Computed values

An isolated Si solute atom in cubic TiC was studied in r²SCAN, where its heat of solution of Si on C's site equals 2.53 eV, its heat of solution of Si on C's site at saturation equals 3.15 eV and its change of volume by one atom of Si on C's site equals 11.0 Å³.

BaTiF$_6$ [R$\bar{3}$m, #166] was studied in r²SCAN, where its bulk modulus equals 59 GPa.

HfMnSi$_2$ [Pbam, #55] was studied in r²SCAN, where its net moment equals 0.0 μB per atom.

Within r²SCAN, Cu7Ge3 [C2/m] is found to have a shear modulus of 35 GPa and a Young's modulus of 97 GPa.

the BiZr$_4$Te$_3$ (10$\bar{1}$0) surface [P$\bar{6}$m2, #187] was studied in r²SCAN+D4, where its surface energy equals 0.9 J/m².

Within r²SCAN+rVV10, Ag$_2$InGaO$_4$ [P2/m, #10] is found to have a calculated band gap of 0.8 eV.

Within r²SCAN+rVV10, the BiGaO$_3$ (11$\bar{2}$0) surface [R3c, #161] is found to have a surface energy of 1.3 J/m².

Within the study of doping limits (r²SCAN, against HSE06's band edges), rock-salt BaTe [Fm-3m] is found to have a n-type doping limit below the conduction-band bottom of -1.38 eV and a p-type doping limit above the valence-band top of -0.33 eV.

Within DD-r²SCANH with spin-orbit coupling, Ca$_4$PtO$_6$ [R$\bar{3}$c, #167] is found to have a calculated band gap of 5.0 eV.

MgIrB [P6222] was studied in r²SCAN, where its volume equals 13 Å³ per atom.

Within r²SCAN, the (10-14) surface of LaNi3Ge2 [P63/mmc] is found to have an adsorption energy of whole H2 in r2SCAN of -0.38 eV.

AlB2-type TiB2 [P6/mmm] (no spin) was studied in r²SCAN, where its volume equals 9 Å³ per atom. When TiB2 (P6/mmm) is measured, the volume is 8.59 Å³/atom (diffraction).

AgInSnSe$_4$ [I$\bar{4}$, #82] was studied in r²SCAN+rVV10, where its density equals 5.61 g/cm³, its energy above competing phases equals 6 meV/atom and its cohesive energy equals 3.34 eV/atom.

Within a search for hops corrected in HSE06 (with a learned potential, which alone relaxed some or all structures), ZnIn2SnO6 [R3] (ion: O, by: vacancy, directions: 3) (remark: here with no correction for the supercell's size) is found to have a migration barrier for O by vacancies in all three directions, by HSE06 of 1.18 eV.

Heusler Co$_2$FeGa was studied in r²SCAN, where its elongation of the equilibrium shape equals 1, its flatness of the equilibrium shape equals 1, its mean surface energy of the equilibrium shape equals 2.313 J/m², its formation energy of a 5 nm particle equals -0.046 eV per atom and its sphericity of the equilibrium shape equals 0.96.

The (100) surface of Cu8Ge [I4/mmm] was studied in GGA-PBEsol, where its surface energy equals 1.7 J/m².

Within r²SCAN, the ScPtAl (201) surface [Pnma, #62] is found to have a surface energy of 1.6 J/m².

Within r²SCAN, Al2BiSb [I-42d] is found to have a bulk modulus of 50 GPa.

Within HSE06, AgTaP$_2$O$_6$(P$_2$O$_7$) [P2$_1$2$_1$2$_1$, #19] is found to have a calculated least direct gap of 3.69 eV and a calculated band gap with spin-orbit coupling of 3.53 eV.

the BaZnBi$_2$ (100) surface [I4/mmm, #139] was studied in r²SCAN, where its surface energy equals 0.5 J/m².

The (31-1) surface of Hf4BN2 [C2/m] was studied in the study of adsorption in HSE06+D4 (starting from r²SCAN's structures), where its adsorption energy of H by HSE06+D4 equals -0.986 eV.

Within HSE06, CaWF$_6$ [R$\bar{3}$m, #166] (remark: the magnetic order is undecided) is found to have a largest atomic moment of 0.94 μB, a magnetisation of 0.15 T and a lead of parallel spins over the best other order of 0.0 meV per magnetic atom.

Within r²SCAN, DyPdGa$_2$ [Cmcm, #63] (remark: 4f moments left out) is found to have a net moment of 0.0 μB per atom.

Within r²SCAN, Pu$_2$Cu$_7$ [Cmcm, #63] is found to have a volume of 15 Å³ per atom.

HfMnCo4 [F-43m] was studied in r²SCAN, where its volume equals 13 Å³ per atom.

Within r²SCAN, YB [R$\bar{3}$m, #166] is found to have a shear modulus of 36 GPa and a Young's modulus of 95 GPa.

Within r²SCANh, Sc16WMo7O48 [Fmmm] is found to have a calculated band gap of 3.0 eV.

InNb3O9 [P21] was studied in the study of doping limits (r²SCAN, against HSE06's band edges), where its n-type doping limit below the conduction-band bottom equals 0.24 eV and its p-type doping limit above the valence-band top equals 2.32 eV.

Within r²SCAN, HfNb$_5$C$_4$ [C2/m, #12] is found to have a bulk modulus of 234 GPa.

In$_{24}$GaAl$_7$N$_{32}$ [P1, #1] was studied in r²SCANh, where its calculated band gap equals 1.3 eV.

Within r²SCAN, the (130) surface of ThHf3N5 [Cmcm] is found to have a work function of 1.7 eV.

The (001) surface of HfAu2 [I4/mmm] was studied in r²SCAN (remark: on (001), next to Au and Hf), where its barrier to splitting gaseous H2O in r2SCAN equals 0.75 eV, its barrier to splitting adsorbed H2O in r2SCAN equals 1.00 eV and its transition-state energy for splitting H2O in r2SCAN equals 0.75 eV.